DFT results

Within MGGAC, In2GaAlSb4 (I-4) is found to have a directionally averaged hole effective mass (harmonic mean) of 0.181 m₀.
Within DFT (r2SCAN), SrCaZnN<sub>2</sub> (I4mm) is found to have an electron band mass of 0.37 m₀.
ordered YSe<sub>0.5</sub>S<sub>0.5</sub> (R3m) was studied in DFT (LDA), where its DOS within ~0.4 eV of E<sub>F</sub> equals 0.266 states/eV per atom.
hafnium molybdate (P-3m1) was studied in vdW-DF (remark: doubtful: it relaxed to a cell whose proportions differ from the given one's by over 8%), where its volume equals 16 Å³/atom.
Zn<sub>2</sub>SnTe<sub>2</sub>Se<sub>2</sub> (P2) was studied in PBEsol+U, where its volume equals 28 Å³/atom.
ordered Cd<sub>0.5</sub>Mg<sub>0.5</sub>S<sub>0.25</sub>Se<sub>0.75</sub> (P3m1) was studied in MACE-MPA-0 (machine-learned potential), where its shear modulus (VRH average) equals 15.46 GPa, its VRH-averaged elastic modulus E equals 41.48 GPa, its elastic tensor component C<sub>11</sub> equals 65.52 GPa, its elastic tensor component C<sub>12</sub> equals 37.07 GPa, its elastic tensor component C<sub>13</sub> equals 28.37 GPa and its elastic tensor component C<sub>33</sub> equals 73.58 GPa.
CoNiCuAl3 (P3m1) was studied in SevenNet-0 (machine-learned potential), where its shear modulus (VRH average) equals 28.10 GPa, its VRH-averaged elastic modulus E equals 79.43 GPa, its elastic tensor component C<sub>11</sub> equals 206.8 GPa, its elastic tensor component C<sub>12</sub> equals 131.1 GPa, its elastic tensor component C<sub>13</sub> equals 115.3 GPa and its elastic tensor component C<sub>33</sub> equals 235.4 GPa.
Within hybrid DFT (HSE06), NbWSe<sub>4</sub> (P2/m) is found to have a DOS within ~0.2 eV of E<sub>F</sub> of 0.374 states/eV per atom.
Within DFT (PBEsol), ZrNbSe<sub>4</sub> (I-4m2) (uniaxial strain ∥ [001]: -1%) is found to have a resistivity ρ at 300 K of 135 μΩ·cm.
Within DFT (PBEsol), LaLuAg2O2 (Imma) is found to have a volume of 19 Å³/atom.
Within hybrid DFT (HSE06), Ta<sub>2</sub>Nb<sub>2</sub>C<sub>3</sub> (R3m) is found to have a formation energy per atom of -0.7 eV atom⁻¹.
RbAgI2O6 (Pm) (on the lattice of RbKI2O6) was studied in DFT (PBEsol), where its mean nearest-neighbor separation equals 1.999 Å and its mean distance d<sub>avg</sub> of the 12 nearest atoms from the Ag site equals 3.126 Å.
cinnabar-type cadmium telluride (P3<sub>1</sub>21) (+1% uniaxial deformation along [1-100], cell otherwise fixed) was studied in TASK, where its calculated smallest valence-to-conduction band gap at the same k-point equals 1.208 eV. As measured, unstrained CdTe (F-43m) has a band gap of 1.5 eV (single crystal, 300 K, photoacoustic absorption edge).
Within DFT (LDA), Pb<sub>3</sub>Zn<sub>2</sub>STe<sub>4</sub> (Cm) is found to have a directionally averaged hole effective mass (harmonic mean) of 0.632 m₀.
ordered Cd<sub>0.2</sub>Zn<sub>0.8</sub>S<sub>0.2</sub>Se<sub>0.8</sub> (I-4m2) was studied in MS1 (remark: doubtful: it includes the strain energy of another functional's geometry), where its formation energy per atom equals -0.7 eV atom⁻¹.
Within r2SCAN+rVV10, ordered Mg<sub>0.8</sub>Zn<sub>0.2</sub>S (I-4m2) is found to have a volume of 22 Å³/atom.